First-principles data

## triclinic Cu4TaW3O16 [P1]
DFT (r2SCAN) results
atomic volume: 10.9 Å³ per atom

## orthorhombic MoHgB [Imma]
DFT (r2SCAN) results
formation energy: -0.07 eV atom⁻¹

## CdBe31Te32 [P-43m]
DFT (r2SCAN) results
density ρ: 5.04 g/cc
formation energy ΔEcp relative to the most competing phases: 8 meV atom⁻¹
cohesive energy: 3.45 eV atom⁻¹

## rhombohedral Ag2Te2Se [R-3m], neutral Ag monovacancy, Ag-rich
r2SCAN+rVV10 results
energy of formation: 0.37 eV

## monoclinic Ca8PbCu7F32 [P2]
r2SCAN+U results
formation energy: -3.11 eV atom⁻¹

## rock-salt MnO [Fm-3m]
r2SCAN+U results
incompressibility: 161 GPa
measured: bulk modulus 154 GPa

## LuGa3 [P63/mmc], (20-21) surface
r2SCAN+rVV10 results
work function φ: 4.20 eV

## tetragonal BaSr3In2O6Cl2 [P-421m]
r2SCAN+rVV10 results
total magnetic moment per atom: 0.00 μB per atom